{"formula": "FeYB", "sg": "P4/nmm", "xc": "DFT (PBEsol)", "volume [A^3/atom]": 15.6}
{"formula": "Zn₂CdMgSe₄", "sg": "Cm", "xc": "r2SCAN meta-GGA", "volume [A^3/atom]": 25.1}
{"formula": "CoMo₅Ta₆", "sg": "Immm", "xc": "EAM (force field)", "volume [A^3/atom]": 16.5}
{"formula": "Au₃RuIr₄Ca₄", "sg": "P2/m", "xc": "DFT (PBEsol)", "volume [A^3/atom]": 18.5}
{"formula": "ZnCo₂Ge", "sg": "P4/mmm", "xc": "DFT (PBEsol)", "volume [A^3/atom]": 11.4}
{"formula": "RhInBr₆", "sg": "C2", "xc": "vdW-DF-cx", "volume [A^3/atom]": 29.0}
{"formula": "ordered Hf₀.₇₅Zr₀.₂₅S₂", "sg": "R3̄m", "xc": "HSE06+D3", "volume [A^3/atom]": 23.3}
{"formula": "YKFr₂Br₆", "sg": "Fm3̄m", "xc": "DFT (PBEsol)", "volume [A^3/atom]": 39.7}
{"formula": "YMg₂", "sg": "I4₁/amd", "xc": "r2SCAN meta-GGA", "volume [A^3/atom]": 26.3, "lab value": "YMg2 (P63/mmc): volume = 25.47 Å³/atom (diffraction)"}
{"formula": "ZnNiCoZr", "sg": "I4̄m2", "xc": "r2SCAN meta-GGA", "volume [A^3/atom]": 13.6}
{"formula": "ZrRhCuSi2", "sg": "F222", "xc": "MACE-MPA-0 (machine-learned potential)", "volume [A^3/atom]": 14.8}
{"formula": "CoLa₄Sb₂", "sg": "Cmmm", "xc": "HISS+SOC", "volume [A^3/atom]": 29.7}